Within r2SCAN, Ba2ZnGe2O7 (P-421m) (temperature: 1000, phases: crystal) is found to have an AIMD crystal volume at 1000 K of 16.74 Å3/atom.

monoclinic Ca3RhGa3 (C2/m, no. 12) was studied in r2SCAN, where its defect-free London length λ_L calculated with r2SCAN, including the spin-orbit correction if any equals 84 nm, its ξ_clean (r²SCAN, incl. spin-orbit coupling correction, if any) equals 538 nm, its electron–phonon coupling constant times mean square phonon energy equals 100 meV² and its ω_log (r2SCAN, with any SOC correction) equals 11.7 meV.

tetragonal Ti4N5 (I4/m, no. 87) was studied in r2SCAN, where its minimum over directions of the phonon-limited resistivity ρ at 300 K (r2SCAN, with SOC correction if any) equals 63.69 uOhm cm.

The (012) surface of orthorhombic CaFeOSe (Pnma, no. 62) was studied in r2SCAN, where its surface formation energy equals 0.56 J m⁻².

orthorhombic GaAlO3 (Pna21, no. 33) was studied in HSE06, where its calculated minimum direct band gap equals 5.52 eV. As measured, GaAlO3 (alloy, R-3c) has a band gap of 6.45 eV (film, XPS energy-loss onset).

Within phonons alone in PBEsol, at 300 K, monoclinic Hf5O2 (C2/c, no. 15) is found to have an electron mean free path λ (300 K) of 6.3 nm.

Within r²SCAN+rVV10, orthorhombic TlTeF5 (Pnma, no. 62) is found to have a bulk modulus of 24 GPa.

The (112) surface of tetragonal SrPd2As2 (I4/mmm, no. 139) was studied in PBEsol, where its work function φ equals 3.95 eV.